V$_{2}$MoCu (P4/nmm); GGA-PBEsol; bulk modulus: 211 GPa
NaTlCdSe$_{2}$ (C2/m), same cell size and shape as NaTlCdTe$_{2}$; HSE; computed E$_{g}$^dir: 1.680 eV
MgTiPtPd (F-43m); HSE12s (remark: without LO-TO splitting); highest optical phonon frequency at Γ: 303 cm^-1
CdHe$_{2}$TiF$_{6}$ (Fm-3m); r²SCAN+D3(BJ); E$_{form}$: -2.58 eV atom⁻¹
Ca$_{4}$TaNbN$_{6}$ (C2); r²SCAN+D3(BJ)-ATM+SOC; E$_{form}$: -1.47 eV atom⁻¹
Zr$_{2}$AuCu (Cmmm); HSE03 (remark: without LO-TO splitting); highest optical phonon frequency at Γ: 224 cm^-1
CaS$_{2}$ (Cmcm); SevenNet-l3i5 (machine-learned potential) (remark: without LO-TO splitting); highest optical phonon frequency at Γ: 459 cm^-1
H$_{2}$InBr$_{5}$ (P1); r²SCAN+rVV10 (remark: doubtful: it includes the strain energy of another functional's geometry); E$_{form}$: -0.76 eV atom⁻¹
Zn$_{2}$PN$_{3}$ (Cmc2$_{1}$), (010) biaxial strain, ε = +1%; r²SCAN+D4; one-third of the trace of the high-frequency dielectric tensor: 5.048; long-wavelength refractive index n$_{∞}$ averaged over polarisation directions: 2.247
Ti2GaGe3 (Amm2); PET-OMAD-S (machine-learned potential); bulk modulus: 113 GPa
BaSiF$_{6}$ (R-3m), under uniaxial strain of +2% in the [0001] direction; r²SCAN; strain energy: 1.843 meV atom⁻¹; σ (uniaxial, tension positive): 2.177 GPa
SnMoTe4 (Pmmn); r²SCAN+rVV10; mass density: 6.920 g/cc; mean nearest-neighbour distance: 2.779 Å; a-axis length: 3.704 Å; length of lattice vector b: 13.11 Å; c-axis length: 7.165 Å; average of the 6 shortest interatomic distances from the Sn site: 3.034 Å
CrGa2S4 (P-3m1), -0.75% biaxial strain in the (0001) plane; HSE; net magnetization: 0.57 μ_B/atom
CaMgTl$_{2}$Br$_{6}$ (R-3); N12; m$_{e}$*: 0.56 m₀
Rb$_{2}$InH$_{5}$ (I4mm); r²SCAN; E$_{form}$: -0.13 eV atom⁻¹
GeZr$_{4}$S$_{3}$Se$_{7}$ (P3m1); SevenNet-l3i5+D3(BJ) (machine-learned potential); Voigt–Reuss–Hill shear modulus: 17.20 GPa; Young's modulus E in the Hill approximation: 44.26 GPa; single-crystal elastic constant C11: 102.5 GPa; single-crystal elastic constant C12: 34.50 GPa; single-crystal elastic constant C13: 14.10 GPa; single-crystal elastic constant C33: 34.23 GPa
Hf$_{2}$PtS$_{2}$Se$_{4}$ (P3m1); rVV10 (remark: doubtful: the gap is so narrow that the bands may be inverted); hole effective mass (harmonic mean over directions): 0.817 m₀
ZrSi2C3 (I-4m2); r²SCAN; volume: 12.3 Å³/atom
Hf$_{3}$VC$_{4}$ (Pm-3m); GAM; E$_{form}$: -0.11 eV atom⁻¹
FePt2Ni (P4/mmm), +0.5% biaxial strain in the (001) plane; DFT-LDA; density of states within about 0.2 eV of the Fermi energy: 1.074 states/eV per atom; avg. Fermi velocity v$_{F}$: 2.844 10⁵ m/s; spin polarisation in the vicinity of the Fermi level: -54.24 %; max. atomic spin moment m$_{s}$: 2.947 Bohr magnetons; strain energy: 0.619 meV atom⁻¹; mean biaxial stress (tension positive): 1.651 GPa
LaSeO$_{3}$F (P-1), -4.5% axial strain along [001] at fixed cross-section; r²SCAN; lowest optical-branch frequency at the BZ center (negative for an imaginary mode): 35.97 cm^-1; one-third of the trace of the high-frequency dielectric tensor: 2.845; long-wavelength refractive index n$_{∞}$ averaged over polarisation directions: 1.687
Ba$_{2}$SrCaCu (P4/mmm); r²SCAN+SOC; volume: 48.3 Å³/atom
KHI2 (I4/mcm); GGA-PBEsol (remark: without LO-TO splitting); highest optical phonon frequency at Γ: 896 cm^-1
TiNbVW (F-43m), -1.5% biaxial strain in the (001) plane; r²SCAN+rVV10; density of states within about 0.2 eV of the Fermi energy: 1.554 states/eV per atom; avg. Fermi velocity v$_{F}$: 3.948 10⁵ m/s; strain energy: 5.529 meV atom⁻¹; mean biaxial stress (tension positive): -3.966 GPa
Ag2ZnGeS3Te (Cm); SevenNet-0 (machine-learned potential); E$_{form}$: -0.32 eV atom⁻¹
PdSe$_{2}$ (Pbca), under uniaxial strain of +2% in the [100] direction; r²SCAN; volume: 20.2 Å³/atom; vs experiment: unstrained PdSe2 (Pbca): volume 21.20 Å³/atom (diffraction)
GdIr$_{2}$Ga$_{2}$ (I4/mmm), under uniaxial strain of -2% in the [001] direction; MS-B86bl; volume: 17.6 Å³/atom
Ga$_{4}$AlN$_{5}$ (I-4m2), at 4 GPa; mBJ; computed E$_{g}$^dir: 3.352 eV; vs experiment: Al0.2Ga0.8N (alloy, P63mc): optical gap 3.88 eV (film, 298 K, n-type, on sapphire, transmission cut-off near 320 nm, optical transmission)
Ba$_{2}$LaBiO$_{6}$ (C2/m), under uniaxial strain of -3% in the [010] direction; PET-OMAD-S+D3(BJ) (machine-learned potential); lowest optical-branch frequency at the BZ center (negative for an imaginary mode): 48.34 cm^-1
KCaScF$_{6}$ (P-6); r²SCAN; computed E$_{g}$^dir: 6.812 eV
AuGeBi (P3m1); HSE; E$_{form}$: 0.14 eV atom⁻¹
MnNiIrPt (Pmmm); GGA-PBEsol; bulk modulus: 263 GPa